Simulation summary

We ran r²SCAN on zinc-blende SiGe (F-43m) (-3.6% uniaxial strain along [001], other dimensions held) and found that its strain energy per atom is 13.19 meV per atom and its uniaxial stress (+ tensile, − compressive) is -5.578 GPa. We ran r2SCAN+D3(BJ) on monoclinic B2S2O9 (#5) and found that its volume per atom is 10.5 Å^3/atom. When tetragonal CaSn2Cd3O6 (#99) (at the lattice parameters of CaSn2Zn3O6) is calculated with r2SCAN+D3(BJ), the near-Fermi-level density of states (DOS, window half-width ≈ 0.4 eV) is 0.265 states/eV per atom. We ran rMS-RPBEl on tetragonal Pt2Si (under uniaxial strain of +1% in the [110] direction) and found that its calculated band gap is 0.00 eV. We ran GGA-PBEsol on tetragonal Ru3CoAl4 (#139) (biaxial ε∥ = +1%, (110) plane) and found that its calculated band gap is 0.00 eV. When monoclinic Mn2NbS4 (#12) is calculated with r²SCAN (remark: doubtful: it relaxed to a cell whose proportions differ from the given one's by over 8%), the net magnetic moment μ is 1.31 μB per atom. When monoclinic In3BP2Sb2 (#6) is calculated with r²SCAN, the near-Fermi-level density of states (DOS, window half-width ≈ 0.2 eV) is 0.383 states/eV per atom. We ran HSE06 on monoclinic ScAlTa2O8 (#3) and found that its strong-absorption edge at α = 10 × 10⁴ cm⁻¹ is 5.846 eV, its reflectance at 589 nm is 13.56 %, its optical constant n at 589 nm is 2.166, its k at 589 nm is 0.000, its optical constant n at 193 nm is 3.192 and its k at 193 nm is 0.828. When orthorhombic V2ZrTaW4Si4 (#38) is calculated with r²SCAN, the elastic Debye temperature θD is 441.0 K. We ran GGA-PBEsol on orthorhombic ZrCrSi4C6 (#25) and found that its net magnetic moment μ is 0.05 μB per atom. When monoclinic Ag2CdSiS2Se2 (#5) (under uniaxial strain of +0.8% in the [010] direction) is calculated with r²SCAN, the volume per atom is 23.9 Å^3/atom. We ran TM on MnP-type IrSi (#62) (biaxial ε∥ = +1.5%, (001) plane) and found that its volume per atom is 14.1 Å^3/atom. Experimentally, unstrained IrSi (Pnma) has a volume of 13.99 Å³/atom (diffraction). When tetragonal W5Si3 (12 GPa) is calculated with HSEsol, the volume per atom is 13.5 Å^3/atom. When triclinic CaEuMg4Cu4 (#2) is calculated with MS-PBEl, the near-Fermi-level density of states (DOS, window half-width ≈ 0.2 eV) is 0.747 states/eV per atom, the spin polarisation in the vicinity of the Fermi level is 39.67 % and the highest spin moment of any atom is 6.574 μ_B. We ran r²SCAN on tetragonal CdHgZn2S4 (#121) (under uniaxial strain of +2% in the [001] direction) and found that its calculated band gap is 1.36 eV. When orthorhombic CsHg2InTe4 (#23) is calculated with PET-OMat-S (machine-learned potential), the compression modulus is 9 GPa. When monoclinic Na2Cr2O7 (#12) is calculated with r²SCAN (remark: doubtful), the electron band mass is 4.02 m₀. When tetragonal SnSi4 (#119) (biaxial ε∥ = +1%, (001) plane) is calculated with r²SCAN, the volume per atom is 23.0 Å^3/atom. We ran MACE-MPA-0 (machine-learned potential) on Zr3CdC (Cmcm) and found that its volume per atom is 19.1 Å^3/atom. We ran GGA-PBEsol on trigonal Hg3Cd5S7Se (#156) (at the lattice parameters of Hg3Zn5S7Se) and found that its directional harmonic mean hole mass ⟨1/mh*⟩⁻¹ is 0.163 m₀. When rhombohedral LaLuPBi (#160) is calculated with WC, the near-Fermi-level density of states (DOS, window half-width ≈ 0.2 eV) is 0.220 states/eV per atom and the average electron speed at the Fermi level is 5.562 10⁵ m/s. When rhombohedral NiGaF6 (#148) (spins antiparallel between neighbouring (0001) planes) is calculated with GGA-PBEsol, the volume per atom is 11.1 Å^3/atom. We ran PET-OMat-S (machine-learned potential) on monoclinic Ti2Co2SiGe (#6) (Pm configuration, 58% heteroatomic pairs) and found that its transverse wave speed cT in a polycrystalline solid is 3.603 km/s and its elastic Debye temperature θD is 502.8 K. When trigonal Ga5AlP3As3 (#156) is calculated with GGA-PBEsol, the directional harmonic mean hole mass ⟨1/mh*⟩⁻¹ is 0.170 m₀. When CdSbTe2Cl (C2/m) is calculated with GGA-PBEsol, the ΔHf is -0.40 eV per atom. We ran GGA-PBEsol on rhombohedral ZnSnBr6 (#148) and found that its ΔHf is -0.78 eV per atom. When CsScMnI6 (P312) (-3% biaxial strain in the (0001) plane) is calculated with B1WC, the highest spin moment of any atom is 4.447 μ_B. When trigonal Ba3PbSn2O9 (#164) is calculated with GGA-PBEsol, the near-Fermi-level density of states (DOS, window half-width ≈ 0.4 eV) is 0.322 states/eV per atom. When orthorhombic CaGa2Se2Te2 (#66) (biaxial ε∥ = +1.2%, (001) plane) is calculated with PET-OMAD-S (machine-learned potential), the strain energy per atom is 1.863 meV per atom and the mean in-plane stress σ∥ (positive = tensile) is 0.878 GPa. When triclinic C4H5BrN2O (#2) (ε_biax = -3% in the (001) plane, all other strains zero) is calculated with HSE06+D3, the calculated lowest direct band-gap energy E_dir is 5.160 eV. When cubic Ba2SnTiO6 (#225) (under uniaxial strain of -1.5% in the [110] direction) is calculated with HLE17, the calculated band gap is 2.91 eV. When orthorhombic Cu3VSe4 (#44) is calculated with r2SCAN-L, the near-Fermi-level density of states (DOS, window half-width ≈ 0.4 eV) is 0.464 states/eV per atom.